Computed values

compound	symmetry	theory	result	lab value
Fe15Pd	#221	DFT-r2SCAN	saturation magnetization 2.48 T; electron spin polarisation at εF -65 %	-
Cd3Pb3Th2	#47	DFT-r2SCAN	unscreened intraband plasma energy 5.03 eV; lowest principal unscreened plasma frequency 4.87 eV; lowest plasmon frequency 12.55 eV; localised surface plasmon Q factor (−ε1/ε2) for 633 nm light 0.51; solar absorptance of an opaque sample 31 %; luminous transmittance T_lum for a 10 nm thin film 27 %	-
AgS2Sc4	#63	DFT-r2SCAN	unscreened intraband plasma energy 2.32 eV; lowest principal unscreened plasma frequency 1.64 eV; lowest plasmon frequency 12.78 eV; localised surface plasmon Q factor (−ε1/ε2) for 633 nm light 0.12; solar absorptance of an opaque sample 49 %; luminous transmittance T_lum for a 10 nm thin film 43 %	-
CaP2O6 (calcium metaphosphate)	#9	DFT-r2SCAN	electron effective mass 0.53 m_0	-
LaO9Ta3	#12	DFT-r2SCAN	volume 14.1 Å³/atom	LaO9Ta3 (Pnma): volume = 12.11 Å³/atom (diffraction)
Bi2PSr2Y2	#139	r2SCAN+rVV10	centroid of the occupied P 3p PDOS (EF = 0) -3.72 eV	-
CaMg14Co	P-6m2	DFT-r2SCAN	E_form 0.08 eV atom⁻¹	-
MnPd4Sb	#12	DFT-r2SCAN	saturation magnetization 0.54 T; electron spin polarisation at εF -2 %	-
AlHfRhZn	#216	DFT-r2SCAN	σ_abs/V for a small spherical nanoparticle in water at λ = 400–700 nm 12 μm²/μm³; σ_abs/V for a small spherical nanoparticle in water at λ = 700–1350 nm 2.4 μm²/μm³	-
GaRu2Zr	#123	DFT-r2SCAN	Im ε_inter at ħω = 0.5 eV 35; Im ε_inter at ħω = 0.75 eV 19; Im ε_inter at ħω = 1 eV 7.6; Im ε_inter at ħω = 1.25 eV 10; Im ε_inter at ħω = 1.5 eV 13; Im ε_inter at ħω = 2 eV 13	-
Ba2Mg12Pt7	#174	DFT-r2SCAN	minimum Mg–Pt interatomic distance 2.59 Å; minimum Ba–Pt interatomic distance 3.39 Å	-
LiMnTeO6	P312	DFT-r2SCAN	CIE 1976 lightness 44; CIELAB a* 0.00; b* value -12; CIELAB chroma C* 12	-